Ce8Sb2S15 (I41cd): theory against experiment

### Lattice constant c
| source | value | notes |
|---|---|---|
| DFT-PBEsol | 19.37 Å | calculated |
| DFT (LDA) | 19.09 Å | calculated |
| lab | 19.68 Å | tetragonal |

### Volume
| source | value | notes |
|---|---|---|
| DFT (LDA) | 22.21 Å³/atom | calculated |
| DFT-PBEsol | 22.87 Å³/atom | calculated |
| lab | 24.67 Å³/atom | 293 K, diffraction |

### Lattice constant a
| source | value | notes |
|---|---|---|
| DFT (LDA) | 15.25 Å | calculated |
| DFT-PBEsol | 15.37 Å | calculated |
| lab | 15.66 Å | tetragonal |